{"formula": "CuAu-ordered In0.5Ga0.5P", "xc": "mBJ", "effective mass of electrons [m0]": 0.16, "experimental value": "In0.5Ga0.5P (alloy, F-43m): electron mass = 0.092 m_e (film, optically detected cyclotron resonance)"}
{"formula": "Pb5CdSe3Te3", "sg": "P3m1, No. 156", "case": "(11-20) in-plane biaxial strain of -3%", "xc": "PBEsol", "remark": "doubtful: the gap is so narrow that the bands may be inverted", "effective mass of electrons [m0]": 0.15}
{"formula": "Cd2TaN3", "sg": "C2/m, No. 12", "xc": "r2SCAN", "remark": "doubtful", "effective mass of electrons [m0]": 0.84}
{"formula": "BeCaTe2", "sg": "I-42d, No. 122", "xc": "r2SCAN", "remark": "doubtful", "effective mass of electrons [m0]": 1.21}
{"formula": "C3H5NS2", "sg": "P-1", "xc": "rVV10", "effective mass of electrons [m0]": 3.12}
{"formula": "Sr3Al2O6 (tristrontium aluminate)", "sg": "I4/mmm, No. 139", "xc": "LDA", "effective mass of electrons [m0]": 0.54}
{"formula": "LiYTi2O6", "sg": "R3, No. 146", "case": "uniaxial [11-20] strain of -0.5%", "xc": "HSE06", "effective mass of electrons [m0]": 2.43}
{"formula": "Pb4Al6O12Te", "sg": "I-43m, No. 217", "xc": "rMS-RPBEl", "effective mass of electrons [m0]": 0.79}
{"formula": "post-perovskite MgGeO3", "sg": "Cmcm", "case": "at 2 GPa", "xc": "PBEsol", "effective mass of electrons [m0]": 0.29}
{"formula": "Ge2H6O2S", "sg": "Cmcm, No. 63", "xc": "MS0", "effective mass of electrons [m0]": 0.80}
{"formula": "NbSeSH", "sg": "R3m, No. 160", "case": "uniaxial [11-20] strain of -4.5%", "xc": "AM05", "remark": "doubtful", "effective mass of electrons [m0]": 0.65}
{"formula": "C5FeO5", "sg": "C2/c, No. 15", "case": "biaxially strained by +2% in the (001) plane, cell otherwise fixed", "xc": "r²SCAN+rVV10", "effective mass of electrons [m0]": 3.83}
{"formula": "AgNaIn2Te4", "sg": "I-42m, No. 121", "xc": "r2SCAN", "effective mass of electrons [m0]": 0.11}
{"formula": "chalcopyrite cadmium tin phosphide", "sg": "I-42d, No. 122", "case": "(100) in-plane biaxial strain of +2%", "xc": "PBEsol", "remark": "doubtful: the gap is so narrow that the bands may be inverted", "effective mass of electrons [m0]": 0.03, "experimental value": "unstrained CdSnP2 (chalcopyrite, I-42d): electron mass = 0.036 m_e (300 K)"}